Simulation summary

| compound | symmetry | system | theory | remark | result | experiment |
|---|---|---|---|---|---|---|
| PtSi | F-43m | - | LDA (VWN) | doubtful: it includes the strain energy of another functional's geometry | energy difference ΔE with respect to the Pnma phase 370.7 meV atom⁻¹ | - |
| Hg$_{3}$AsSe$_{4}$I | P6$_{3}$mc | 1.5 GPa | PET-MAD-S 1.6+D3(BJ) (machine-learned potential) | - | average volume per atom 27 Å^3/atom | - |
| Li$_{8}$HfO$_{6}$ | R-3 | biaxial ε$_{∥}$ = +3.6%, (0001) plane | DFT-PBE | - | electron effective mass m* 0.66 m0 | - |
| Pd$_{5}$NiGe$_{3}$ | Amm2 | biaxial ε$_{∥}$ = -0.8%, (001) plane | SevenNet-l3i5 (machine-learned potential) | - | average volume per atom 15 Å^3/atom | - |
| Sr$_{2}$CaMoO$_{6}$ | I4/m | - | DFT-PBE | - | ΔE$_{f}$ -2.8 eV/atom | - |
| Au$_{3}$Cu$_{5}$Sn$_{8}$ | Pm | - | DFT (r2SCAN) | - | mean density of states in a window of roughly ±0.4 eV centred on E$_{F}$ 0.304 states/eV per atom | - |
| InGa$_{5}$As$_{3}$Sb$_{3}$ | Cm | - | PBE+D3 | - | average volume per atom 28 Å^3/atom | - |
| Li$_{2}$BaMgAsPO$_{8}$ | P3 | - | hybrid DFT (HSE06) | - | theoretical direct band gap 6.342 eV | - |
| KTaO$_{3}$ | Pm-3m | - | DFT-PBEsol | without LO-TO splitting | highest-frequency Γ mode without LO–TO splitting 533 cm-1 | highest zone-centre phonon 543 cm⁻¹ (powder, 300 K, infrared reflectivity) |
| delta3-MoN | - | -1.5% biaxial (0001) strain at constant perpendicular cell length | revPBE | - | mean density of states in a window of roughly ±0.4 eV centred on E$_{F}$ 0.409 states/eV per atom | - |
| AsSbSTe$_{2}$ | - | sheet | hybrid DFT (HSE06) | doubtful | ionization energy 6.0 eV | - |
| Sn$_{2}$GeSi$_{3}$N$_{8}$ | Pm | biaxial ε$_{∥}$ = +0.5%, (001) plane | DFT-PBEsol | - | a-axis length 8.073 Å; b-axis lattice constant 3.100 Å; c-axis lattice parameter 8.096 Å; theoretical density 4.735 g/cm^3; average distance from each atom to its closest neighbor 1.792 Å; minimum distance from Si to its nearest neighbors 1.724 Å | - |